We ran DFT-HSE06 on the (11-20) surface of Co3Ni2Ag (space group P-6m2) (3.8 Å film) and found that its calculated band gap is 0.00 eV.

We ran DFT-r2SCAN on the (110) surface of BaLa2Zn3 (space group P4/mmm) (8.0 Å film) and found that its density of states within about 0.2 eV of the Fermi level is 0.928 states/eV per atom.

When Sc5TiAs6 (space group C2/m) is calculated with DFT-HSE06, the calculated band gap is 0.00 eV.

When cadmium incorporated on the magnesium sublattice (next to 4 Ir, 4 Li and 6 Mg) in Li$_{2}$MgIr (space group P$\bar{4}$3m) (1 out of 8) is calculated with DFT-r2SCAN, the substitution energy is 0.48 eV.

When MgZrNi$_{2}$Bi$_{2}$ (space group I$\bar{4}$2d) is calculated with DFT-HSE06, the lattice constant a is 6.190 Å, the lattice constant c is 12.40 Å, the density is 9.101 g/cm³, the mean distance to the nearest neighbour is 2.663 Å and the mean distance from Zr to its 4 nearest neighbours is 2.636 Å.

When Co$_{3}$Ni (space group R$\bar{3}$m) is calculated with DFT-r2SCAN, the energy of formation is -0.01 eV/atom.

When tungsten(III) oxide (W$_{2}$O$_{3}$) (space group R$\bar{3}$c) is calculated with DFT-PBEsol, the energy of formation is -1.64 eV/atom.

When Co$_{3}$CuNi (space group Cm) is calculated with r2SCAN+rVV10, the volume is 10.8 Å³/atom.

We ran DFT-r2SCAN on a 2D slab of BiSb$_{2}$GaSe$_{6}$ and found that its calculated widest gap near the Fermi level is 0.773 eV and its calculated gap between filled and empty levels is 0.773 eV.

When Rb$_{4}$SeTe (space group R$\bar{3}$m) is calculated with DFT-PBEsol, the energy of formation is -1.02 eV/atom.

We ran MACE-MPA-0 (machine-learned potential) on L12 TiNi3 (space group Pm-3m) and found that its volume is 11.8 Å³/atom. Measurements on TiNi3 (P63/mmc) find a volume of 11.67 Å³/atom (diffraction).

We ran DFT-HSE06 on a neutral aluminum monovacancy (next to 4 P) in Ga$_{3}$Al$_{3}$P$_{4}$As$_{2}$ (space group Cm) (36 atoms per supercell) (remark: doubtful: the moment doesn't fit the electron count, so bands are partly filled on this k-mesh) and found that its calculated widest gap near the Fermi level is 1.467 eV, its calculated gap between filled and empty levels is 0.000 eV, its net spin moment of the cell is 1.5 μB and its largest spin moment on one atom is 0.308 μB.

We ran DFT-PBEsol on lead incorporated on the indium sublattice (site 1 of 2) in CdIn$_{2}$S$_{2}$Se$_{2}$ (space group C2) (1 out of 10) and found that its substitution energy is 1.42 eV.

When neutral antisite gallium on the aluminum sublattice (site 6 of 7) in GaAl$_{7}$As$_{4}$Sb$_{4}$ (space group R3m) (48 atoms per supercell) is calculated with M05-2X, the calculated widest gap near the Fermi level is 3.197 eV and the calculated gap between filled and empty levels is 3.197 eV.

When arsenic incorporated on the selenium sublattice in cadmium selenide (CdSe) (space group Fm$\bar{3}$m) (1 out of 27) is calculated with DFT-r2SCAN, the substitution energy is 1.99 eV.

When neutral antisite barium on the indium sublattice in Ba$_{2}$OsInO$_{6}$ (space group Fm$\bar{3}$m) (40 atoms per supercell) is calculated with AM05 (remark: not the ground state; doubtful: the moment doesn't fit the electron count, so bands are partly filled on this k-mesh), the net spin moment of the cell is 10.67 μB and the largest spin moment on one atom is 1.760 μB.

When lithium incorporated on the zinc sublattice in Ca$_{2}$Rh$_{3}$Zn (space group R$\bar{3}$m) (1 out of 4) is calculated with DFT-r2SCAN, the substitution energy is 0.97 eV.

When neutral antisite rhodium on the ruthenium sublattice in Ba$_{2}$RuRhGe$_{2}$ (space group P$\bar{4}$m2) (24 atoms per supercell) is calculated with DFT-PBEsol, the density of states within about 0.4 eV of the Fermi level is 0.598 states/eV per atom.

When Cs$_{2}$TaBr$_{6}$ (space group P$\bar{3}$m1) is calculated with MS0, the energy of formation is -1.45 eV/atom.

When bismuth incorporated on the tellurium sublattice in FrKAg$_{2}$Te$_{2}$ (space group P$\bar{3}$m1) (1 out of 8) is calculated with SCAN (remark: doubtful: the moment doesn't fit the electron count, so bands are partly filled on this k-mesh), the net spin moment of the cell is 0.537 μB and the largest spin moment on one atom is 0.113 μB.

When Sc$_{6}$SiSe$_{3}$S$_{2}$ (space group C2/m) is calculated with r2SCAN+SOC, the density of states within about 0.4 eV of the Fermi level is 0.445 states/eV per atom.

We ran DFT-HSE06 on GeSiC$_{3}$ (space group Cm) and found that its density of states within about 0.4 eV of the Fermi level is 0.061 states/eV per atom.

When Mo substituting for Co in C15 TaCo2 (space group Fd-3m) (1 in 16) is calculated with DFT-r2SCAN (remark: doubtful: two programs disagree under PBEsol), the net spin moment of the cell is 23.39 μB.

When oxygen incorporated on the nitrogen sublattice (site 2 of 6) in ScGaAl$_{4}$N$_{6}$ (space group P3m1) (1 out of 24) is calculated with TPSS (remark: doubtful: it includes the strain energy of another functional's geometry), the substitution energy is -0.97 eV.